First-principles data

rev-vdW-DF2 gives the (001) surface plane of IrSi (Pnma) (outer planes as cut: Si/Ir/Ir/Si at depths of 0.0/0.9/1.4/2.3 Å, axes: 5.6 × 3.3 × 6.3 Å) (remark: not checked against measurements) a work function of 4.95 eV. Measurements on IrSi (Pnma) find a work function of 5.08 eV (photoemission in UHV).
RPBE on rescaled PBEsol geometries gives the (221) surface of NiSi2 (fluorite structure, unreconstructed, terrace ending in a whole Si-Ni-Si layer, vicinal to (111), second lowest-energy edge termination in PBEsol at midway chemical potentials, whose least coordinated atom is Ni with 4 neighbours, with 1 fewer Si atom per period than the crystal and its terraces would have) (remark: not checked against measurements) a work function of 4.53 eV.
PBEsol gives Ir(111) with In in a quarter of its top layer (remark: the added element's arrangement is assumed) a work function of 4.86 eV.
RPBE on rescaled PBEsol geometries gives the (553) surface plane of Rh (Fm-3m) (off-cut from (111), not reconstructed) (remark: not checked against measurements) a work function of 4.71 eV. As measured, Rh (Fm-3m) has a work function of 4.9 eV (polycrystal, Richardson fit with A = 100, thermionic emission).
PBEsol predicts that the (3 -1 1) surface of RuAl (Pm-3m) (unreconstructed, vicinal to Al-ended (100), lowest-energy edge termination in PBEsol at midway chemical potentials, whose least coordinated atom is Al with 6 neighbours, stoichiometric) (remark: not checked against measurements) has a work function of 4.10 eV.
r2SCAN gives cleavage through a sheet of Ge on Cu sites in the (111) plane of Cu (Fm-3m) (4.52 Ge per nm² or 1 per 4 primitive cells of the plane, neutral cell, cut between atomic planes 2.06 Å apart, with Ge on the relaxed surface after cleaving) a work function (of the face with Ge) of 4.73 eV.
r²SCAN+rVV10//rev-vdW-DF2 predicts that the (100) surface plane of CuAl2 (I4/mcm) (outer planes as cut: Al2/Cu2/Al2/Al2 at depths of 0.0/1.0/1.9/3.0 Å, axes: 6.0 × 6.0 × 4.9 Å) (remark: not checked against measurements) has a work function of 4.54 eV.
r²SCAN+rVV10 gives Mo(110) with Zr in a quarter of its top layer (remark: the added element's arrangement is assumed) a work function of 4.43 eV.
r2SCAN predicts that cleavage through a sheet of interstitial H in the (111) plane of Pt (Fm-3m) (3.72 H per nm² or 1 per 4 primitive cells of the plane, neutral cell, cut between atomic planes 2.27 Å apart, with H on the relaxed surface after cleaving) (remark: a lower, probably false magnetic state was set aside) has a work function (of the face with H) of 5.55 eV.
r²SCAN+rVV10 predicts that Ru(0001), with a full layer of H in fcc hollows has a work function of 5.06 eV.
LDA on rescaled PBEsol geometries gives the (501) surface plane of Al (Fm-3m) (off-cut from (100), not reconstructed) (remark: not checked against measurements) a work function of 4.37 eV. When Al (fcc, Fm-3m) is measured, the work function is 4.19 eV.
PBEsol predicts that the (2 1 -3) surface plane of MoSi2 (C11b structure, unreconstructed, vicinal to (110)) (remark: not checked against measurements) has a work function of 4.23 eV.
r²SCAN+rVV10//rev-vdW-DF2 predicts that the (103) surface plane of WSi2 (I4/mmm) (axes: 3.2 × 3.2 × 7.9 Å) (remark: not checked against measurements) has a work function of 4.62 eV. Measurements on WSi2 (I4/mmm) find a work function of 4.62 eV.
r²SCAN+rVV10//rev-vdW-DF2 predicts that the (102) surface plane of Rh2Si (Pnma) (outer planes as cut: Rh/Rh/Rh/Si at depths of 0.0/0.4/0.9/1.1 Å, axes: 5.5 × 3.9 × 7.4 Å) (remark: not checked against measurements) has a work function of 4.73 eV.
optB88-vdW//rev-vdW-DF2 predicts that the (101) surface of Al3Ti (I4/mmm) (outer planes as cut: Ti/Al/Al/Al at depths of 0.0/0.9/1.8/2.6 Å, axes: 3.8 × 3.8 × 8.6 Å) (remark: not checked against measurements) has a work function of 3.38 eV.
RPBE//rev-vdW-DF2 predicts that the (211) surface of CoSi2 (Fm-3m) (remark: not checked against measurements) has a work function of 4.71 eV. In experiments on CoSi2 (Fm-3m), the work function is 4.4 eV (approximate mid-value of reported values).
optB88-vdW//rev-vdW-DF2 gives the (201) surface plane of CoSi (P213) (outer planes as cut: Co/Co/Si/Si at depths of 0.0/0.2/0.3/0.6 Å) (remark: not checked against measurements) a work function of 4.64 eV. Experiment gives CoSi (P213) a work function of 4.87 eV (polycrystal).
optB88-vdW//rev-vdW-DF2 gives the (102) surface plane of Ni2Si (Pnma) (outer planes as cut: Ni/Ni/Ni2/Ni2 at depths of 0.0/0.5/0.9/1.2 Å, axes: 5.0 × 3.7 × 7.0 Å) (remark: not checked against measurements) a work function of 4.84 eV. Experiment gives Ni2Si (Pnma) a work function of 4.94 eV.
r2SCAN gives the (100) surface plane of TaN (Fm-3m) (15.4 Å slab, cut between atomic planes 2.20 Å apart, with Ta and N outermost on both sides, reconstructed in a cell of 4.40 × 4.40 Å) (remark: in r2SCAN the structure is unstable, or nearly so, even before it's strained; may depend on the slab's thickness; r2SCAN probably overstates the clean faces' magnetism) a work function of 2.87 eV. Experimentally, TaN (phase not stated) has a work function of 4.3 eV (film, approximate, gate metal).
optB88-vdW//rev-vdW-DF2 gives the (201) surface plane of CuAl (C2/m) (outer planes as cut: Cu2/Cu/AlCu/Al at depths of 0.0/0.1/0.7/0.8 Å, axes: 12.1 × 4.1 × 6.9 Å) (remark: not checked against measurements) a work function of 4.77 eV.
rev-vdW-DF2 predicts that the (201) surface plane of NiSi (Pnma) (outer planes as cut: Si/Ni/Si/Ni at depths of 0.0/0.4/0.5/0.6 Å, axes: 5.2 × 3.4 × 5.6 Å) (remark: not checked against measurements) has a work function of 4.94 eV. As measured, NiSi (Pnma) has a work function of 4.82 eV.
RPBE//rev-vdW-DF2 gives the (111) surface plane of TiSi (Pnma) (outer planes as cut: Ti/Si/Ti/Ti at depths of 0.0/0.1/0.4/0.7 Å, axes: 6.5 × 3.6 × 5.0 Å) (remark: not checked against measurements) a work function of 3.75 eV.
r²SCAN+rVV10//rev-vdW-DF2 gives the (11-21) surface plane of VSi2 (P6222) (outer planes as cut: VSi2/VSi2/VSi/Si at depths of 0.0/0.4/0.7/0.8 Å) (remark: not checked against measurements) a work function of 4.52 eV. As measured, VSi2 (P6222) has a work function of 3.2 eV (298 K).
RPBE gives Au-alloyed Co(0001), with a top-layer Au fraction of 0.25 (remark: the added element's arrangement is assumed) a work function of 4.99 eV.
r²SCAN+rVV10//rev-vdW-DF2 predicts that the (213) surface plane of Al3Ta (I4/mmm) (outer planes as cut: Al/Al/Ta/Al at depths of 0.0/0.4/0.7/1.1 Å, axes: 3.8 × 3.8 × 8.6 Å) (remark: not checked against measurements) has a work function of 4.28 eV. When Al3Ta (phase not stated) is measured, the work function is 3 eV (1500 K, approximate).
RPBE gives Cr-alloyed Ta(110), with a top-layer Cr fraction of 0.25 (remark: the added element's arrangement is assumed) a work function of 4.42 eV.
rev-vdW-DF2 gives the (011) surface of TiSi2 (Fddd) (outer planes as cut: Si2/Si2/Ti2/Si2 at depths of 0.0/1.0/2.0/3.0 Å, axes: 4.8 × 8.3 × 8.5 Å) (remark: not checked against measurements) a work function of 4.98 eV. When TiSi2 (Fddd) is measured, the work function is 3.95 eV.
rev-vdW-DF2 gives the (100) surface plane of NiAl (Pm-3m) (outer planes as cut: Ni/Al/Ni/Al at depths of 0.0/1.4/2.9/4.3 Å) (remark: not checked against measurements) a work function of 4.94 eV. Experimentally, NiAl (Pm-3m) has a work function of 4.8 eV (single crystal, (110) face).
RPBE//rev-vdW-DF2 gives the (102) surface plane of NbAl3 (I4/mmm) (axes: 3.8 × 3.8 × 8.6 Å) (remark: not checked against measurements) a work function of 3.98 eV.
PBEsol gives the (5 -1 1) surface plane of TiN (Fm-3m) (off-axis (100), non-reconstructed, step termination of second-lowest PBEsol energy at midpoint μ, min. coordination 3 at Ti, N deficiency of 0.5 atoms/period after accounting for bulk and terraces) (remark: not checked against measurements) a work function of 3.28 eV.
r²SCAN+rVV10//rev-vdW-DF2 predicts that the (010) surface plane of ScSi (Cmcm) (outer planes as cut: Sc/Si/Si/Sc at depths of 0.0/0.6/2.2/2.7 Å, axes: 4.0 × 9.9 × 3.7 Å) (remark: not checked against measurements) has a work function of 2.68 eV.
RPBE gives Mg(0001) a work function of 3.73 eV.